compound; space group; case; theory; remark; result; lab value
Ca2F3Cl; R3m; -; DFT (PBE); -; CBM effective mass 0.56 m_e; -
magnesium zinc selenide (MgZnSe2); P3m1; biaxially strained by -0.8% in the (0001) plane; vdW-DF-cx; -; "elastic strain energy 0.871 meV atom⁻¹; mean in-plane stress σ_∥ (positive = tensile) -0.731 GPa"; -
cesium copper bromide (CsCu2Br3); Cmcm; under uniaxial strain of +1% in the [010] direction, other dimensions fixed; GLLB-SC; -; CBM effective mass 0.41 m_e; -
gallium aluminum nitride (GaAlN2); P3m1; biaxially strained by -1.6% in the (10-10) plane; DFT (PBE); -; "elastic strain energy 6.956 meV atom⁻¹; mean in-plane stress σ_∥ (positive = tensile) -6.296 GPa"; -
TiSn2S3Se3; P3m1; -; PBE+D3(BJ); -; "a-axis lattice constant 3.660 angstrom; unit-cell parameter c 17.57 angstrom; ρ 5.037 g/cm3; mean nearest-neighbour (NN) spacing 2.579 angstrom; distance from tin to the closest atom in its first coordination shell 2.585 angstrom; longest center-to-vertex distance in the Sn coordination polyhedron 2.679 angstrom"; -
cubic GaP; -; -; HSE06@PBE; -; calculated direct band gap 2.431 eV; smallest direct gap = 2.78 eV (298 K, at zone centre)
trigonal Te; -; biaxially strained by +0.75% in the (10-10) plane; PET-OMAD-S (machine-learned potential); -; atomic volume 32 Å³/atom; unstrained Te (P3221): volume = 33.77 Å³/atom (diffraction)
Cd4SSe2Te; P4mm; -; PW91; -; mean density of states in a window of roughly ±0.2 eV centred on E_F 0.166 states/eV per atom; -
alpha-Ti; -; -; r2SCAN meta-GGA; -; atomic volume 17 Å³/atom; volume = 17.66 Å³/atom (diffraction)
Fe3Co2Ni7 intermetallic; Amm2; ε_[001] = +1%, uniaxial; MACE-MPA-0 (machine-learned potential); -; atomic volume 11 Å³/atom; -
manganese iron telluride (MnFeTe2); P-3m1; ε_[0001] = -0.5%, uniaxial; CHGNet 0.3.0 (machine-learned potential); -; "elastic strain energy 0.072 meV atom⁻¹; σ_uniaxial (tensile > 0) -0.251 GPa"; -
calcium strontium tin oxide (CaSrSn2O6); P4/mmm; pressure: 1.5 GPa; MACE-MPA-0 (machine-learned potential); -; atomic volume 14 Å³/atom; -
HfTiC2; C2/m; +3.6% biaxial strain in the (100) plane, other dimensions held; r2SCAN meta-GGA; -; "mean density of states in a window of roughly ±0.2 eV centred on E_F 0.133 states/eV per atom; mean in-plane stress σ_∥ (positive = tensile) 19.20 GPa"; -
gallium aluminum antimonide (Ga5AlSb6); P3m1; pressure: 3 GPa; r2SCAN meta-GGA; -; calculated direct band gap 0.772 eV; -
SiO2; Pccn; (100)-plane biaxial strain: +3%, cell clamped out of plane; r2SCAN meta-GGA; doubtful; elastic strain energy 20.37 meV atom⁻¹; -
rhombohedral FeF3; R-3c; -; RPBE; not the ground state; largest local magnetic moment (spin contribution) 4.245 Bohr magnetons; ordered moment = 4.45 μB (rhombohedral, for Fe, neutron diffraction)
HfTa3N4; R-3m; -; revPBE; doubtful: it includes the strain energy of another functional's geometry; ΔH_f -0.9 eV per atom; -
cesium rubidium fluoride (Cs2RbF3); I4/mmm; -; SevenNet-l3i5 (machine-learned potential); -; "isotropic shear modulus μ (Hill approximation) 10.95 GPa; aggregate Young's modulus Y (VRH) 27.86 GPa; second-order elastic constant C11 35.33 GPa; second-order elastic constant C12 15.80 GPa; second-order elastic constant C13 11.44 GPa; second-order elastic constant C33 36.16 GPa"; -
magnesium tin nitride (MgSnN2); R3m; -; PET-OMAD-S+D3(BJ) (machine-learned potential); without LO-TO splitting; highest phonon wavenumber at q = 0 (without LO–TO splitting) 673 cm-1; -
graphite (C); P63/mmc; +1.12% shear strain between [1-100] and [11-20]; rVV10; -; "elastic strain energy 1.488 meV atom⁻¹; σ_shear 4.784 GPa"; -
calcium manganese zinc fluoride (CaMnZnF6); P-31c; -; PBE+U; -; "a-axis lattice constant 5.450 angstrom; unit-cell parameter c 9.840 angstrom"; -
FeNi3ZnAl3 intermetallic; P4mm; -; DFT (PBE); -; "a-axis lattice constant 2.924 angstrom; unit-cell parameter c 11.25 angstrom; ρ 6.533 g/cm3; mean nearest-neighbour (NN) spacing 2.484 angstrom"; -
copper germanide (Cu5Ge2); R-3m; biaxially strained by -3.6% in the (0001) plane; PET-MAD-S 1.6 (machine-learned potential); -; atomic volume 13 Å³/atom; -
scandium indium gallium oxide (Sc2InGaO6); R3; -; SevenNet-l3i5 (machine-learned potential); -; "second-order elastic constant C44 66.78 GPa; Poisson's ratio from the Hill-averaged bulk and shear moduli 0.319; aggregate compressional wave velocity V_P 7.059 km/s; aggregate shear-wave velocity V_S 3.639 km/s; Debye temperature from elastic constants 533.4 K"; -
Cu3Ag3Sn2 intermetallic; Pmm2; biaxially strained by -1% in the (001) plane; DFT (PBEsol); -; atomic volume 16 Å³/atom; -
TiWSn6 intermetallic; C2/m; -; r2SCAN meta-GGA; -; total magnetic moment per atom 0.1 Bohr magnetons per atom; -
L12 PtCu3; -; -; DFT (PBEsol); -; "ρ 13.02 g/cm3; mean nearest-neighbour (NN) spacing 2.591 angstrom; a-axis lattice constant 3.664 angstrom; Cu-site bond length averaged over the 12 nearest neighbours 2.591 angstrom"; a = 3.682 Å (ordered Cu3Au type)
MgSiN2; P3m1; -; HSE06 hybrid DFT; -; calculated band-gap energy 2.9 eV; MgSiN2 (wurtzite-type superstructure, orthorhombic, Pna21): band gap = 5.6 eV (powder, X-ray absorption and emission spectroscopy)
yttrium scandium nitride (YScN2); P-3m1; -; PET-OMat-S (machine-learned potential); -; "second-order elastic constant C44 127.4 GPa; Poisson's ratio from the Hill-averaged bulk and shear moduli 0.199; aggregate compressional wave velocity V_P 8.171 km/s; aggregate shear-wave velocity V_S 5.007 km/s; Debye temperature from elastic constants 698.0 K"; -
antifluorite Li2O; -; -; PBE+D3(BJ); without LO-TO splitting; highest phonon wavenumber at q = 0 (without LO–TO splitting) 559 cm-1; highest zone-centre phonon = 520 cm⁻¹ (antifluorite, powder, Raman spectroscopy)
gold cadmium tin telluride (Au2CdSnTe4); I-42m; pressure: 1 GPa; DFT (PBEsol); -; atomic volume 32 Å³/atom; -
lonsdaleite Si; -; (0001)-plane biaxial strain: +4.5%, cell clamped out of plane; HSE06 hybrid DFT; -; calculated direct band gap 1.001 eV; unstrained Si (diamond structure, Fd-3m): smallest direct gap = 3.35 eV (at Gamma point)